Simulation summary

Compound  Space group  System  Theory  Remark  Result  expt.
intermetallic ZrGa₇  #225  -  HSE  -  bulk modulus B_0 77 GPa  -
1T-stannic sulfide  -  uniaxial strain ε = +2.4% along [11-20]  r²SCAN+D3(BJ)  -  a 3.664 Å; c 5.901 Å; crystal density 4.360 g cm⁻³; mean nearest-neighbour (NN) spacing 2.553 Å; shortest S–X distance (X in the first shell) 2.553 Å; first-shell S bond distance (max.) 2.591 Å  unstrained SnS2 (berndtite (beta), P-3m1): density 4.46 g/cm³; unstrained SnS2 (hP3, P-3m1): a = 3.64 Å
intermetallic Cu₆InSn  #225  constrained to the Ag₆InSn lattice  r²SCAN  -  mean nearest-neighbour (NN) spacing 2.974 Å; average distance from the Cu site to its 12 nearest neighbors 2.974 Å  -
intermetallic PtNi₅  #65  constrained to the CoNi₅ lattice  GGA-PBEsol  without LO-TO splitting  highest Γ-point phonon frequency 331 1/cm  -
Ba2SrAs2  P-3m1  -  DFT-LDA  -  minimum optical phonon frequency ω_min at the Γ point (imaginary modes negative) 71.08 1/cm  -
intermetallic ScCu₅  #216  -  SCAN  -  electronic density of states near the Fermi level (within about 0.2 eV) 0.582 states/eV per atom  -
HfMo₄Se₉Te  #156  -  r²SCAN  doubtful: it includes the strain energy of another functional's geometry  formation energy -0.6 eV/atom  -
intermetallic NbPtCu₂  #123  -  BLYP  -  formation energy 0.0 eV/atom  -
Fr₄Na₄Te₃Se  #107  under uniaxial strain of +3% in the [110] direction, other dimensions fixed  GGA-PBEsol  -  minimum optical phonon frequency ω_min at the Γ point (imaginary modes negative) 25.48 1/cm  -
alpha-PbO2  Pbcn  +0.5% uniaxial strain along [100]  HSE12+SOC  -  volume per atom 13 A^3/atom  unstrained PbO2 (Pbcn): volume 13.49 Å³/atom (diffraction)
intermetallic FeCo₃Pd₂  #10  -  HISS  doubtful: the cell isn't fully relaxed  volume per atom 14 A^3/atom  -
HfTi₃Ga₂N₂ (hafnium titanium gallium nitride)  #156  -  SevenNet-0 (machine-learned potential)  -  VRH shear modulus G 53.29 GPa; E_VRH 143.2 GPa; single-crystal elastic constant C11 230.6 GPa; single-crystal elastic constant C12 116.8 GPa; single-crystal elastic constant C13 115.9 GPa; single-crystal elastic constant C33 216.2 GPa  -